Q: What does PBEsol give for tetragonal AgTlI₂ (I4/mcm, tetragonal) ((001)-plane biaxial strain: -0.5%)?
A: The volume is 32 Å³ per atom.
As measured, unstrained AgTlI2 (I4/mcm) has a volume of 33.30 Å³/atom (diffraction).